Computed values

At the revPBE level, LuCuNBr (space group No. 156) shows a volume of 19 Å³/atom.

According to r²SCAN, GaPO$_4$ (gallium phosphate) (space group No. 82) has a volume of 15 Å³/atom. In the lab, GaPO4 (P3121) shows a volume of 12.74 Å³/atom (293 K, diffraction).

At the PBE+D3(BJ) level, 1T-PtSe2 (space group P-3m1) (+3% biaxial strain in the (0001) plane) shows a volume of 20 Å³/atom. As measured, unstrained PtSe2 (P-3m1) has a volume of 20.18 Å³/atom (diffraction).

At the GGA-PBE level, orthorhombic NiGe (space group Pnma) (+1.6% biaxial strain in the (001) plane) shows a volume of 14 Å³/atom. In the lab, unstrained NiGe (Pnma) shows a volume of 13.40 Å³/atom (diffraction).

According to GGA-PBE, Li2VCrO4 (space group C2/m) (+3% uniaxial strain along [001]) has a volume of 9 Å³/atom.

At the LDA level, CuO$_2$ (copper peroxide) (space group No. 63) (at a pressure of 20 GPa) shows a volume of 8 Å³/atom. In experiments on CuO2 (Fmmm) at ambient pressure, the volume is 18.93 Å³/atom (diffraction).

At the GGA-PBEsol level, InAgO (space group No. 67) shows a volume of 18 Å³/atom.

At the MACE-MPA-0 (machine-learned potential) level, GeSiN2O (space group Cm) (-1% biaxial strain in the (001) plane) shows a volume of 13 Å³/atom.

According to LDA, Al$_2$CS (space group No. 160) (remark: doubtful) has a volume of 15 Å³/atom.

At the PET-OMat-S (machine-learned potential) level, Mg2Zn2S3Se (space group P1) (Cm order with 50% unlike pairs) shows a volume of 23 Å³/atom.

At the GGA-PBE level, Pb$_4$SnSe$_5$ (space group No. 139) (biaxial ε$_∥$ = -1.2%, (001) plane) shows a volume of 29 Å³/atom.

At the PBE+D3(BJ) level, Sn4S7Se (space group Cm) (+3% biaxial strain in the (100) plane) shows a volume of 24 Å³/atom.

At the GGA-PBEsol level, Fe6PtNi (space group P4/mmm) (+2% biaxial strain in the (001) plane) shows a volume of 12 Å³/atom.

According to PET-MAD-S 1.6 (machine-learned potential), NbP (space group I41md) (+3% uniaxial strain along [001]) has a volume of 16 Å³/atom.

According to MACE-MPA-0 (machine-learned potential), ordered Ga$_{0.5}$Al$_{0.5}$P$_{0.25}$As$_{0.75}$ (space group No. 8) has a volume of 23 Å³/atom.

According to PET-MAD-S 1.6 (machine-learned potential), tetragonal barium peroxide has a volume of 16 Å³/atom. In experiments on BaO2 (I4/mmm), the volume is 16.52 Å³/atom (diffraction).

At the GGA-PBEsol level, zinc-blende BP (space group F-43m) shows a volume of 12 Å³/atom. Experimentally, BP (F-43m) has a volume of 11.77 Å³/atom (diffraction).

According to MACE-MPA-0 (machine-learned potential), La2NiSiO6 (space group P4/mmm) (remark: not the ground state) has a volume of 11 Å³/atom.

According to GGA-PBE, MgCr$_4$O$_8$ (space group No. 216) (biaxial ε$_∥$ = +1%, (001) plane) has a volume of 11 Å³/atom.

According to GGA-PBEsol, ordered Mg$_{0.5}$Zn$_{0.5}$Bi$_2$O$_6$ (space group No. 6) (biaxial ε$_∥$ = -0.8%, (001) plane) has a volume of 13 Å³/atom.

At the r²SCAN level, Al$_3$As$_2$Sb (space group No. 8) (biaxial ε$_∥$ = +2%, (001) plane) shows a volume of 26 Å³/atom.

According to SCAN, CsCl-type HfCo has a volume of 16 Å³/atom. In experiments on it, the volume is 15.84 Å³/atom (diffraction).

According to PBE+D3(BJ), wurtzite ZnSe (space group P63mc) has a volume of 23 Å³/atom. As measured, ZnSe (P63mc) has a volume of 22.39 Å³/atom (diffraction).

According to GGA-PBEsol, CdZnSe2 (space group P-4m2) has a volume of 25 Å³/atom.

According to GGA-PBE, w-aluminum nitride has a volume of 11 Å³/atom. In experiments on it, the volume is 10.43 Å³/atom (diffraction).

According to r²SCAN, B1 indium nitride has a volume of 13 Å³/atom. As measured, InN (P63mc) has a volume of 15.39 Å³/atom (diffraction).

According to GFN1-xTB (tight binding), MnP-type nickel monosilicide (biaxial ε$_∥$ = -2%, (001) plane) (remark: doubtful: it relaxed to a cell whose proportions differ from the given one's by over 8%) has a volume of 14 Å³/atom. In experiments on unstrained NiSi (Pnma), the volume is 12.15 Å³/atom (diffraction).

According to PBE+rVV10L, Pb2ZrTiO6 (space group P4/mmm) has a volume of 13 Å³/atom.

According to EAM (force field), TiWMoNi (space group No. 216) has a volume of 15 Å³/atom.

According to PET-OMat-S (machine-learned potential), BaCaVO4 (space group I4mm) has a volume of 14 Å³/atom.

According to PET-OMAD-S (machine-learned potential), Ta$_3$WC$_2$N$_2$ (space group No. 8) (biaxial ε$_∥$ = +2.4%, (100) plane) has a volume of 11 Å³/atom.

According to PET-OMAD-S (machine-learned potential), LiFe$_2$ZnAs$_2$ (space group No. 51) (biaxial ε$_∥$ = -1%, (001) plane) has a volume of 14 Å³/atom.